LDA predicts that CaC2-type yttrium dicarbide(1 0 0) (thickness t = 5.4 Å) has a work function of 3.63 eV.
PBEsol predicts that InScZnO4(11-20) (R3m) (thickness t = 8.5 Å) has a surface formation energy of 1.12 J/m^2.
r²SCAN predicts that Li3TlTe3 (Pm-3m) (remark: doubtful) has a density of states N(E) averaged over approximately EF ± 0.4 eV of 0.338 states/eV per atom.
PBE+D3(BJ) predicts that a sheet of 1T-titanium(IV) selenide (4 ML) has a mean nearest-neighbour distance of 2.542 angstrom, a geometric thickness (center to center of the outermost atoms) of 20.87 angstrom and a mean interlayer d-spacing of 5.912 angstrom.
SCAN predicts that In substituting for Mg (site 2 of 2) in Mg3B2O6 (Pnnm) (1 in 12) (remark: doubtful: it includes the strain energy of another functional's geometry) has a ΔE_sub of 5.86 eV.
revPBE+D3(BJ) predicts that Mg3H2Cl4 (I4/mmm) has an average electron effective mass of 0.38 mₑ.
PBEsol predicts that a Si dopant on an Al site in CaF2-type platinum dialuminide (1/16 substitution) has a density of states N(E) averaged over approximately EF ± 0.4 eV of 0.381 states/eV per atom.
CHGNet 0.3.0 (machine-learned potential) gives beta-Sn-type indium monoantimonide a volume per atom of 28.6 Å3/atom. When InSb (F-43m) is measured, the volume is 33.98 Å³/atom (diffraction).
PBEsol gives γ′-TaCo3(1 1 1) (thickness t = 6.2 Å) a density of states N(E) averaged over approximately EF ± 0.2 eV of 1.773 states/eV per atom.
PBE predicts that anhydrous lithium hydroxide (P4/nmm) has a calculated minimum direct band gap of 4.264 eV.
HSE06 predicts that a neutral Cd interstitial in Cd4Te3Se (P-43m) (32-atom cell) (remark: doubtful) has a total magnetization of the cell of 0.000 μB.
LDA gives WTiC2 (P-6m2) a density of states N(E) averaged over approximately EF ± 0.4 eV of 0.395 states/eV per atom.
PBEsol predicts that CdZnSe2(0 1 0) (Cm) (thickness t = 6.2 Å) has an E_vac − E_VBM of 5.82 eV.
PET-MAD-S 1.6 (machine-learned potential) gives TaNbP2(0 1 0) (Imm2) (thickness t = 8.4 Å) a surface formation energy of 2.82 J/m^2.
PBEsol predicts that the (11-20) surface of Hg2Zn3S5 (R3m) (3.9 Å film) has an E_vac − E_VBM of 5.90 eV.
PBE predicts that a sheet of plumbous iodide has an E_vac − E_VBM of 6.38 eV.
PBE gives a Ti dopant on an Al site in MgScAlO4 (R3m) (biaxially strained by +0.5% in the ordered crystal's own (0001) plane, 1 out of 4) a maximum spin magnetic moment on a single atom of 0.792 μB.
LDA gives SnGeSeTe(11-20) (R3m) (thickness t = 8.3 Å) a surface formation energy of 0.46 J/m^2.
PBEsol gives beta-plumbous fluoride(1 1 1) (thickness t = 10.2 Å) a surface formation energy of 0.24 J/m^2.
LDA predicts that a sheet of vanadium(IV) sulfide (P-3m1) (2 ML) has a work function of 5.78 eV.
r²SCAN predicts that a neutral Hf vacancy in FeB-type HfSi (Pnma) (32-atom cell) has an avg. 1NN radial relaxation around the defect (+ outward, − inward) of -0.070 angstrom and a maximum atomic displacement in the host lattice of 0.103 angstrom.
PBEsol gives a neutral vacant Nb site in K2TaNbO6 (Fm-3m) (pure-element reservoirs, 40-atom supercell) an E_f of 17.58 eV.
PBE+D3(BJ) gives an As dopant on a S site (next to 3 Nb) in NbWS2Se2 (P3m1) (1/8 substitution) an a-axis length of 3.285 angstrom, a length of lattice vector c of 12.37 angstrom, a ⟨dNN⟩ (dopant site, 3-fold coordination) of 2.575 angstrom and a change in average atomic volume of 0.317 %.
LDA predicts that a sheet of FeCl2 (R-3m) (3 layers) has a work function of 5.35 eV.
LDA predicts that a sheet of Hf6S10TeSe has an E_vac − E_VBM of 5.88 eV.
HSE06@PBE gives rhombohedral sodium metaniobate(11-20) (R3c) (thickness t = 11.0 Å) a calculated energy band gap of 4.42 eV. When bulk NaNbO3 (Pbcm) is measured, the band gap is 3.28 eV (approximate).
PBEsol gives rutile vanadium(IV) oxide(1 0 0) (thickness t = 11.3 Å) a surface formation energy of 0.71 J/m^2.
revTPSS predicts that H4MnO2BrCl (Cm) (remark: not the ground state; doubtful: it includes the strain energy of another functional's geometry) has a H4MnO2Cl2–H4MnO2Br2 mixing energy (C2/m endmembers as reference) of 2.583 meV/atom.
HSE06@PBE predicts that a sheet of Ga3Te2Se (Cm) (1 layer thick) has an electron affinity χ of 3.27 eV.
PBE gives AgInSn(0 1 0) (Cm) (thickness t = 4.3 Å) (remark: doubtful) a density of states N(E) averaged over approximately EF ± 0.2 eV of 0.590 states/eV per atom.
LDA gives Cd3F2Br4 (I4/mmm) (remark: doubtful) a harmonic average of the effective mass of holes over crystal directions of 1.257 mₑ.
LAK gives CdHgTe2 (R3m) a calculated electronic gap between occupied and empty levels of 0.185 eV.